DFT results

Calculations on Pb7S4Se3 (space group #166) (-3% strain applied along the [11-20] axis) with SevenNet-0 (machine-learned potential) yield a cell volume per atom of 28.1 Å³ per atom.
With PBE+D3, we obtain for wurtzite CdSe (-1.5% strain applied along the [0001] axis) a cell volume per atom of 28.5 Å³ per atom. When unstrained CdSe (P63mc) is measured, the volume is 28.05 Å³/atom (diffraction).
Calculations on HgTe (space group P3221) with DFT-PBE yield a cell volume per atom of 33.8 Å³ per atom. When HgTe (F-43m) is measured, the volume is 33.50 Å³/atom (diffraction).
With DFT-PBE, we obtain for Li3Sb (space group #225) a cell volume per atom of 17.6 Å³ per atom. Measurements on it find a volume of 17.64 Å³/atom (diffraction).
With DFT-PBEsol, we obtain for KLaMn2O6 (space group P4/mmm) (spins alternating (001) planes) a cell volume per atom of 10.8 Å³ per atom.
Calculations on MgCd2ZnO4 (space group Cm) (at 10 GPa) with PET-OMAD-S (machine-learned potential) yield a cell volume per atom of 12.9 Å³ per atom.
With DFT-PBEsol, we obtain for GeMnTe4Tl2 (space group #121) (under biaxial strain of -1.2% in the (001) plane) a cell volume per atom of 28.6 Å³ per atom. Measurements on unstrained GeMnTe4Tl2 (I-42m) find a volume of 30.70 Å³/atom (175 K, diffraction).
Calculations on Mo2W (space group #164) (under biaxial strain of -0.5% in the (0001) plane) with EAM (force field) yield a cell volume per atom of 15.7 Å³ per atom.
With DFT (LDA), we obtain for CsCl-type CsBr (space group Pm-3m) (at 1.5 GPa) a cell volume per atom of 33.5 Å³ per atom.
Calculations on GeSi3O8 (space group C2) (-0.8% uniaxial strain along [100]) with rigid-ion Morse (force field) yield a cell volume per atom of 14.3 Å³ per atom.
With r²SCAN+rVV10, we obtain for wurtzite InSb (space group #186) (under biaxial strain of -1.5% in the (0001) plane) a cell volume per atom of 34.0 Å³ per atom. Measurements on unstrained InSb (F-43m) find a volume of 34.12 Å³/atom (diffraction).
Calculations on KVSe2 (space group R3m) with PET-OMat-S (machine-learned potential) yield a cell volume per atom of 24.1 Å³ per atom.
Calculations on SiTi (space group #65) with PET-OMAD-S (machine-learned potential) yield a cell volume per atom of 14.1 Å³ per atom.
Calculations on B2 CoFe (space group #221) (under biaxial strain of -2% in the (001) plane) with EAM (force field) yield a cell volume per atom of 11.3 Å³ per atom. As measured, unstrained CoFe (Pm-3m) has a volume of 11.66 Å³/atom (diffraction).
Calculations on CuPt-type As2GaIn with PET-OMat-S (machine-learned potential) yield a cell volume per atom of 26.8 Å³ per atom.
Calculations on AsCa3Cl3 (space group #221) with DFT-PBEsol yield a cell volume per atom of 26.3 Å³ per atom.